Fe₂PtNiN (P4/mmm, No. 123) (at 10 GPa) was studied in r2SCAN meta-GGA, where its bulk modulus K equals 269 GPa. C₂H₆P₁₀S₂ (P1̄, No. 2) was studied in HSE06+D3(BJ), where its mean atomic volume equals 14.1 Å^3/atom. WVSSe₂Te (P3m1, No. 156) (on the lattice of WMoSSe2Te) was studied in r2SCAN+rVV10, where its mean density of states in a window of roughly ±0.4 eV centred on E_F equals 0.282 states/eV per atom, its spin polarization near E_F equals 1.39 % and its highest spin moment of any atom equals 1.173 μB. ordered Mg₀.₂₅Cd₀.₂₅Zn₀.₂₅Hg₀.₂₅Te (Pmm2, No. 25) (-1% uniaxial strain along [010]) was studied in PBEsol+D3, where its calculated minimum direct band gap equals 0.685 eV. Within r2SCAN meta-GGA, BiSbO₂Se (Cmmm, No. 65) (-2.25% biaxial strain in the (001) plane, other dimensions held) is found to have an elastic strain energy of 13.30 meV/atom and a mean biaxial stress (tension positive) of -5.373 GPa. ordered MgSe₀.₅S₀.₅ (Pmc2₁, No. 26) was studied in DSH, where its calculated VBM–CBM gap equals 4.83 eV. Ca₄TiN₄ (P1̄, No. 2) (-3% uniaxial strain along [001], other dimensions held) was studied in optPBE-vdW, where its calculated minimum direct band gap equals 1.816 eV. Within PET-OMat-S+D3(BJ) (machine-learned potential), LuSeCl (Pmmn, No. 59) is found to have a mean atomic volume of 26.7 Å^3/atom. ordered CaNiSi₀.₇₅Ge₀.₂₅ (R3, No. 146) (+3% biaxial strain in the (0001) plane) was studied in GGA-PBEsol, where its mean atomic volume equals 19.4 Å^3/atom. C₁₆H₈Br₂N₂O₂ (P2₁/c, No. 14) was studied in HSE06+D3, where its calculated VBM–CBM gap equals 1.65 eV. Experimentally, C16H8Br2N2O2 (P21/c) has an optical gap of 1.71 eV (film, 20 nm, UV-vis absorption). Bi4In4Se8TeS3 (Pm) was studied in r2SCAN+D3(BJ) (remark: doubtful: it includes the strain energy of another functional's geometry), where its E_f equals -0.53 eV atom⁻¹. AuSi₆F₅ (Cmcm, No. 63) was studied in r2SCAN+D3(BJ), where its median energy of optical transitions equals 1.617 eV.